Crystal  Symmetry  System  measured  Method  Remark  Calculated Eg (direct) [eV]
calcium lead titanium oxide CaPbTi2O6  Pmm2  -  -  r2SCAN  -  3.147
tetragonal silver iodide  -  +3% isotropic strain within the (001) plane  unstrained AgI (P63mc): band gap 2.8 eV  r2SCAN+D3(BJ)  -  1.799
cinnabar-type mercury selenide  -  -  HgSe (F-43m): band gap 0.0 eV (zero-gap material)  PBE+D4  -  0.661
lead tin hafnium oxide Pb2SnHfO6  P4/mmm  -  -  PBE  -  2.533
Zn7HgSe4S4  Pm  -  -  PBE  -  1.011
LiScF4  R-3m  +1.5% shear strain between [0001] and [1-100]  -  LAK  -  6.698
tungsten molybdenum oxide WMoO6  Pmm2  +1% isotropic strain within the (010) plane  -  LDA  doubtful: the gap is so narrow that the bands may be crossed or inverted  0.682
Mo3WS2Se6  Cm  -3% isotropic strain within the (100) plane  -  GLLB-SC  -  1.628